SnFe$_4$Ti$_2$Sb (No. 166) / r2SCAN meta-GGA / E$_{form}$ -0.1 eV atom⁻¹
UOI (No. 129) / HSE06 hybrid DFT / calculated electronic band gap 2.1 eV
NbMnO$_4$ (No. 109) / r²SCAN+U / largest atomic magnetic moment 3.39 Bohr magnetons / spontaneous magnetization 0.69 T
cubic CdRbF$_3$ (No. 221) / PBE0 / net magnetic moment μ 0.0 Bohr magnetons per atom
Li2ZnSi (P63/mmc) / DFT (PBE) / E$_{form}$ -0.3 eV atom⁻¹
PtRhLiAs (No. 129) / the learned potential PET-MAD, at its own relaxed structure and not DFT's / volume after relaxation with a machine learning potential 13.55 Å³/atom / MLIP formation energy (MLIP-relaxed structures) -0.522 eV atom⁻¹ / machine-learned force field energy above the hull of competing phases at MLFF-optimised geometries 104 meV per atom
GaNaCs$_2$P$_2$ (No. 72) / HSEsol / E$_{form}$ -0.5 eV atom⁻¹
KCoCl3 (P4/mmm) / HSE06 hybrid DFT / calculated minimum direct energy gap 4.00 eV
BiPb$_2$CsF$_8$ (No. 164) / HSE06 hybrid DFT / atomic volume 20 Å³/atom
Be$_2$ZnN$_2$ (No. 186) / DFT (PBEsol) / calculated minimum direct energy gap 2.33 eV
Ir$_4$ZrCa (No. 216) / DFT (PBE) / calculated electronic band gap 0.0 eV
SrGe2N2 (P-3m1) / r2SCAN meta-GGA / E$_{form}$ -0.1 eV atom⁻¹
TiAgCsF$_7$ (No. 63) / r²SCAN+U / net magnetic moment μ 0.0 Bohr magnetons per atom
HgBaF$_4$ (No. 140) / r2SCAN meta-GGA / net magnetic moment μ 0.0 Bohr magnetons per atom
TaAgCs$_2$S$_4$ (No. 70) / DFT (PBE) / atomic volume 35 Å³/atom [measured: volume 32.40 Å³/atom (diffraction)]
half-Heusler YAuSn (F-43m) / r2SCAN meta-GGA / atomic volume 25 Å³/atom [measured: YAuSn (P63mc): volume 22.87 Å³/atom (diffraction)]
FeNiOF$_3$ (No. 31) / r²SCAN+U / largest atomic magnetic moment 3.86 Bohr magnetons / spontaneous magnetization 0.00 T / E(lowest non-FM order) − E(FM) -113 meV per magnetic atom
PbSnBr4 (Pmc21) / r²SCAN+rVV10 / E$_{form}$ -0.9 eV atom⁻¹
AuPtLa (No. 216) / r2SCAN meta-GGA / ρ$_{calc}$ 10.61 g/cm3 / formation energy ΔE$_{cp}$ relative to the most competing phases 441 meV per atom / E$_{coh}$ 4.92 eV atom⁻¹ / DOS at E$_F$ 0.06 per eV per atom
VLi$_4$O$_4$Cl (No. 4) / HSE06 hybrid DFT / calculated electronic band gap 5.4 eV
TlCe (No. 63) / r2SCAN meta-GGA / atomic volume 32 Å³/atom
RbCsO (No. 11) / r²SCAN+rVV10 / ρ$_{calc}$ 4.68 g/cm3 / formation energy ΔE$_{cp}$ relative to the most competing phases 20 meV per atom
Ta2NiTe3 (C2/m) / r²SCAN+rVV10 / atomic volume 23 Å³/atom
SrBe3O4 (P-62c) / HSE06 hybrid DFT / calculated minimum direct energy gap 5.74 eV / ρ$_{calc}$ 3.67 g/cm3 / formation energy ΔE$_{cp}$ relative to the most competing phases -12 meV per atom